First-principles data

compound	symmetry	system	experiment	functional	remark	result
Al5P3NSb	R3m	-	-	DFT-PBEsol	-	lowest optical phonon at the zone centre (negative if imaginary) 44.52 cm⁻¹
Ag2CuO	C2/m	-	-	MACE-MPA-0 (machine-learned potential)	-	transverse speed of sound in a polycrystal 1.763 km/s; elastic Debye temperature 244.7 K
BiAg6Sb	Pmm2	-	-	hybrid DFT (HSE06)	-	formation energy 0.00 eV/atom
Ru3Zr5	P4/mmm	-	-	r2SCAN-L	-	density of states within about 0.2 eV of the Fermi level 0.697 states/eV per atom
WSeTe	C2/m	-2% biaxial strain in the (100) plane	-	optPBE-vdW	-	volume 24.6 Å³/atom
Hf3TiN4Br4	Pm	-	-	HSE06+D3(BJ)	-	volume 17.2 Å³/atom
ScRbTe2	P63/mmc	biaxially strained by +0.8% in the (0001) plane	-	DD-PBE0	-	calculated band gap 1.77 eV
Zn2Cd2MgO5	R3m	-	-	hybrid DFT (HSE06)	without LO-TO splitting	highest zone-center phonon frequency 634 cm-1
P2Se3	P-3m1	-	-	r2SCAN+D3(BJ)	-	calculated band gap 0.21 eV
Zr2As	I4/mmm	with the lattice vectors of Ti2As	-	MS-B86bl	-	density of states within about 0.2 eV of the Fermi level 0.462 states/eV per atom
NbNi2Cu	P4/mmm	-	-	DFT-PBEsol	without LO-TO splitting	highest zone-center phonon frequency 242 cm-1
Nb2SnS6	P-3m1	-	-	rVV10	-	density of states within about 0.2 eV of the Fermi level 0.520 states/eV per atom; shear modulus (Hill average) 26.53 GPa; Young's modulus (Hill average) 66.18 GPa; elastic constant C11 138.2 GPa; elastic constant C12 34.70 GPa; elastic constant C13 14.99 GPa
Mg2Pb4Se5Te	P3m1	-	-	hybrid DFT (HSE06)	-	calculated smallest direct gap 1.890 eV; hole mass (harmonic mean over directions) 0.741 m_e
KCsTe	P42/mmc	-	-	DFT-PBEsol	without LO-TO splitting	highest zone-center phonon frequency 107 cm-1
monoclinic HfO2	P21/c	-	smallest direct gap 5.61 eV (monoclinic, powder, 300 K, diffuse reflectance)	mBJ	-	calculated smallest direct gap 5.726 eV
HgCdMg2Te4	I-4	-	-	BEEF-vdW	-	volume 36.3 Å³/atom
Pd2CoCr	P4/mmm	-	-	hybrid DFT (HSE06)	doubtful: it relaxed to a cell whose proportions differ from the given one's by over 8%	net magnetic moment 1.65 μB/atom
InYSe3	P3m1	-	-	rev-vdW-DF2	-	hole mass (harmonic mean over directions) 0.499 m_e; shear modulus (Hill average) 15.92 GPa; Young's modulus (Hill average) 41.20 GPa; elastic constant C11 72.60 GPa; elastic constant C12 27.42 GPa
NiGaO3	P63/mmc	+1% biaxial strain in the (11-20) plane	-	SevenNet-0 (machine-learned potential)	-	energy relative to the unstrained cell 0.711 meV/atom; mean in-plane stress, positive in tension 1.100 GPa
V3SnCGe3	P3m1	with the lattice vectors of SnSi3CGe3	-	DFT (r2SCAN)	-	density of states within about 0.2 eV of the Fermi level 0.635 states/eV per atom; spin polarisation near the Fermi level 92.16 %; largest spin moment on one atom 1.373 μB
SnInSb	P3m1	-	-	DFT-PBEsol	-	volume 28.2 Å³/atom
PbHg2SeTe2	P3m1	-	-	r2SCAN+rVV10	-	volume 28.0 Å³/atom
corundum-type Ga2O3	-	biaxially strained by +2% in the (10-10) plane	Ga2O3 (corundum, R-3c): highest zone-centre phonon 686.7 cm⁻¹ (film, Raman scattering)	DFT (r2SCAN)	without LO-TO splitting	highest zone-center phonon frequency 680 cm-1
Al2Co3B2	Cmmm	-	-	DFT (LDA)	doubtful: it includes the strain energy of another functional's geometry	formation energy -0.50 eV/atom